Simulation summary

PBE run on Sr2ZnSn2OS6 [P-421m] finished: lattice constant a = 9.786 Å, lattice constant c = 6.415 Å [experiment: a = 9.664, c = 6.33 Å (tetragonal)]
BEEF-vdW run on germanium finished: longitudinal speed of sound = 4.80 km/s, transverse speed of sound = 2.98 km/s, Debye temperature = 335 K [experiment: longitudinal speed of sound = 5.295 km/s (cubic, 0 K), transverse speed of sound = 3.1 km/s (293 K), Debye temperature = 374 K]
rev-vdW-DF2 run on rock-salt VN [Fm-3m] finished: formation energy = -1.2 eV/atom [experiment: formation enthalpy = -217.3 kJ/mol (B1)]
r2SCAN-L run on C40 vanadium disilicide [P6422] finished: formation energy = -0.3 eV/atom [experiment: formation enthalpy = -122.2 kJ/mol (hexagonal, 298 K)]
HSE06 run on B19 TiPt [Pmma] finished: formation energy = -1.0 eV/atom
HSEsol run on Heusler Ni2HfAl [Fm-3m] finished: volume = 14 Å³/atom
r2SCAN0 run on cubic BZO [Pm-3m] (remark: the highest polar mode's) finished: TO phonon at Γ = 511 cm⁻¹
r2SCAN+U run on spinel ZFO [Fd-3m] finished: formation energy = -1.7 eV/atom [experiment: formation enthalpy = -1172 kJ/mol, or -1.735 eV/atom (298 K, Barin's thermochemical tables)]
SCAN run on cesium manganese tribromide [P63/mmc] finished: elastic constant C33 = 42.1 GPa, elastic constant C44 = 3.1 GPa, elastic constant C66 = 9.7 GPa [experiment: C33 = 39.3 GPa (single crystal, 298 K, ultrasonic phase comparison), C44 = 2.9 GPa (single crystal, 298 K, ultrasonic phase comparison)]
HSE06+D3 run on Eu3Fe5O12 [Ia-3d] finished: isotropic shear modulus = 79.0 GPa, isotropic Young's modulus = 205 GPa, isotropic Poisson's ratio = 0.296, elastic constant C11 = 279 GPa, elastic constant C12 = 112 GPa, elastic constant C13 = 112 GPa [experiment: shear modulus = 74.5 GPa (garnet, 298 K, Hill average of single-crystal stiffnesses), Young's modulus = 192.6 GPa (garnet, 298 K, Hill average of single-crystal stiffnesses), Poisson's ratio = 0.293 (garnet, 298 K, Hill average of single-crystal stiffnesses), C11 = 251 GPa (garnet, single crystal, 300 K), C12 = 107 GPa (garnet, single crystal, 300 K)]
r2SCAN run on neodymium aluminate [R-3c] finished: lattice constant a = 5.335 Å, lattice constant c = 12.915 Å [experiment: a = 5.339, c = 12.996 Å (diffraction)]
HSE06 with spin-orbit coupling run on Tl2SnS3 [C2/m], using the r2SCAN-rVV10 relaxed structure finished: calculated least direct gap = 1.45 eV [experiment: band gap = 1.44 eV (monoclinic)]
RPBE run on α-ThSi2-type LaSi2 [I41/amd] finished: formation energy = -0.6 eV/atom [experiment: formation enthalpy = -44.4 kcal/mol, or -0.642 eV/atom (298 K)]
rev-vdW-DF2 run on Mn3Sn [P63/mmc] finished: volume = 14 Å³/atom [experiment: volume = 15.77 Å³/atom (diffraction)]
r2SCAN run on B2 NiGa finished: volume = 12 Å³/atom [experiment: volume = 12.02 Å³/atom (diffraction)]
r2SCAN0 run on berndtite (tin(IV) sulfide) [P-3m1] (remark: the highest of several in any direction) finished: LO phonon at Γ = 374 cm⁻¹